Computed values

Crystal & Symmetry & measured & Method & Result \\
\hline
LiBaAlF6 & P-31c, no. 163 & - & r2SCAN meta-GGA & high-frequency dielectric constant ε∞ (r2SCAN) 2.02 \\
Rb2Mn(SO4)F3 & P2_1/c, no. 14 & - & r2SCAN+U+rVV10 & net magnetic moment μ 0.00 μB/atom \\
NaP & P2_1/c, no. 14 & - & DFT (PBE) & formation enthalpy -0.41 eV atom⁻¹ \\
Lu3CN & C2/m & - & HSE06 hybrid DFT & formation enthalpy -0.96 eV atom⁻¹ \\
Li2GeO3 & Cmc2_1, no. 36 & optical gap 6.0 eV & HSE06 hybrid DFT & computed VBM–CBM gap 5.70 eV \\
ZnBe3O4 & P-43m & - & r2SCANh & volume 8.0 Å3/atom \\
TiV2Si4Sb2 & Cmcm & - & DFT (PBE) & incompressibility 129 GPa \\
Sc2Pt5In4 & P-3m1, no. 164 & - & r2SCAN meta-GGA & volume 18.9 Å3/atom \\
diopside (CaMgSi2O6) & C2/c & density 3.27 g/cm³ (diopside, 298 K, natural) & DFT (PBE) & density 3.15 g/cc; decomposition energy ΔEd (compound minus competing phases) -6 meV per atom; atomisation energy per atom 6.04 eV atom⁻¹ \\
Cs3F & Pm-3m, no. 221 & - & r2SCAN+rVV10 & density 3.11 g/cc; decomposition energy ΔEd (compound minus competing phases) 102 meV per atom; atomisation energy per atom 2.16 eV atom⁻¹; DOS(EF) 0.41 per eV per atom \\
SrPtBiH & P3m1, no. 156 & - & DFT (PBE) & formation enthalpy -0.57 eV atom⁻¹ \\
Fe7P & Im-3m, no. 229 & - & r2SCAN meta-GGA & formation enthalpy -0.09 eV atom⁻¹ \\
CsVWO6 & Imma, no. 74 & - & r2SCAN meta-GGA & volume 14.3 Å3/atom \\
K3AlP2 & Ibam, no. 72 & - & r2SCAN meta-GGA & formation enthalpy -0.64 eV atom⁻¹ \\
Ba3Si4H2 & P4_2/mnm, no. 136 & - & r2SCAN meta-GGA & net magnetic moment μ 0.00 μB/atom \\
Rb3AsSe4 & I-43m & - & r2SCAN+rVV10 & computed VBM–CBM gap 1.60 eV \\
K3P & P63/mmc & - & HSE06 hybrid DFT & computed direct gap Eg^dir 0.95 eV \\
FeCoP & F-43m, no. 216 & - & DFT (PBE) & volume 12.8 Å3/atom \\
Na2TiO3 & C2/m, no. 12 & - & HSE06 hybrid DFT & computed VBM–CBM gap 4.99 eV \\
TiP2O7 & R-3 & - & r2SCAN+rVV10 & net magnetic moment μ 0.00 μB/atom \\
Mn4Pd6Hg5B4 & Immm, no. 71 & - & r2SCAN meta-GGA & density 12.17 g/cc; decomposition energy ΔEd (compound minus competing phases) 36 meV per atom; atomisation energy per atom 3.70 eV atom⁻¹; DOS(EF) 0.31 per eV per atom \\
EuMgHF3 & Cmc2_1, no. 36 & - & r2SCAN meta-GGA & volume 13.3 Å3/atom \\
Li2MgHfO4 & P2/m, no. 10 & - & r2SCAN meta-GGA & net magnetic moment μ 0.00 μB/atom \\
Tl2Se & P31m & - & r2SCAN+rVV10 & shear modulus μ 9 GPa; Young's modulus 24 GPa \\